DFT results

orthorhombic Mg4H7F [Amm2], -1.5% [010] uniaxial strain, lateral dimensions fixed / PBEsol / strain energy per atom: 0.929 meV/atom / tension-positive uniaxial stress: -1.670 GPa
AlN [F-43m] / PBE+D3 (remark: without LO-TO splitting) / highest-frequency Γ mode without LO–TO splitting: 657 1/cm; vs expt.: AlN (F-43m): highest zone-centre phonon = 646 cm⁻¹ (film, infrared spectroscopic ellipsometry)